Calculations on the cadmium oxide CdO [P6₃mc] with SevenNet-l3i5 (machine-learned potential) yield an average volume per atom of 17.1 Å^3/atom. Experimentally, CdO (Fm-3m) has a volume of 12.94 Å³/atom (diffraction).

Calculations on VAsCl [Amm2] (uniaxial strain ε = -0.8% along [001]) with PBE+D3(BJ) yield an average volume per atom of 17.6 Å^3/atom.

With PBE, we obtain for the thallium silver selenide TlAg₃Se₂ [C2/m] an average volume per atom of 24.6 Å^3/atom.

With PBE, we obtain for the vanadium tantalum titanium carbide V₂TaTiC₄ [P2/c] (ε_biax = +0.75% in the (100) plane) an average volume per atom of 10.0 Å^3/atom.

Calculations on intermetallic CuAl [P3m1] with MACE-MPA-0 (machine-learned potential) yield an average volume per atom of 13.8 Å^3/atom. When CuAl (C2/m) is measured, the volume is 14.03 Å³/atom (diffraction).

With rev-vdW-DF2, we obtain for ordered SnS₀.₅Se₀.₅ [Pmn2₁] an average volume per atom of 25.9 Å^3/atom.

Calculations on intermetallic AgInBi [Imm2] (uniaxial strain ε = -2% along [010]) with WC yield an average volume per atom of 24.3 Å^3/atom.

With PBE, we obtain for Cd8Se2Te3S3 [Pm] an average volume per atom of 30.6 Å^3/atom.

With r2SCAN, we obtain for the magnesium zinc sulfide Mg₅ZnS₆ [C2/m] (uniaxial strain ε = +2% along [100]) an average volume per atom of 17.5 Å^3/atom.

Calculations on PdMg2Zn [P4/mmm] with PBEsol yield an average volume per atom of 16.1 Å^3/atom.

Calculations on TaReSe4 [P-6m2] (at 2 GPa) with PBE+D3(BJ) yield an average volume per atom of 19.6 Å^3/atom.

Calculations on ordered Ge₀.₂₅Si₀.₇₅ [P3m1] with PET-OMat-S (machine-learned potential) yield an average volume per atom of 21.1 Å^3/atom.

With PBE+U, we obtain for the lithium chromium tin oxide Li₄Cr₅Sn₃O₁₆ [Cm] an average volume per atom of 11.0 Å^3/atom.

With MACE-MPA-0 (machine-learned potential), we obtain for the titanium platinum cobalt silicide TiPt₂CoSi₄ [Pm] (uniaxial strain ε = +0.75% along [010]) an average volume per atom of 14.5 Å^3/atom.

With r2SCAN, we obtain for the hafnium zirconium silicide HfZrSi₃ [Cc] (ε_biax = -2.4% in the (001) plane) an average volume per atom of 16.0 Å^3/atom.

With PET-OMat-S (machine-learned potential), we obtain for Zr2Hf3N5 [R-3m] an average volume per atom of 11.8 Å^3/atom.

With PBE, we obtain for face-centered cubic Pt an average volume per atom of 15.6 Å^3/atom. Experiment gives it a volume of 15.09 Å³/atom (diffraction).

With PBE, we obtain for the titanium sulfide Ti₃S₂ [R32] an average volume per atom of 16.6 Å^3/atom.

Calculations on intermetallic ScNi₂ [Fd-3m] with RPBE yield an average volume per atom of 14.2 Å^3/atom. Experimentally, it has a volume of 13.72 Å³/atom (diffraction).

With PBEsol, we obtain for NbMo₃C₂N₂ [P3m1] (uniaxial strain ε = -0.8% along [11-20]) an average volume per atom of 10.2 Å^3/atom.

Calculations on ordered Hf₀.₅Zr₀.₅Se₂ [I-4m2] (ε_biax = +1.5% in the (001) plane) with PBEsol yield an average volume per atom of 25.8 Å^3/atom.

With PBE, we obtain for PdNi3GeSi [Pmma] an average volume per atom of 12.6 Å^3/atom.

Calculations on HfTi2V2N5 [Immm] with SevenNet-l3i5 (machine-learned potential) yield an average volume per atom of 9.9 Å^3/atom.

With r2SCAN, we obtain for Pt6GaPb [P4/mmm] an average volume per atom of 16.1 Å^3/atom.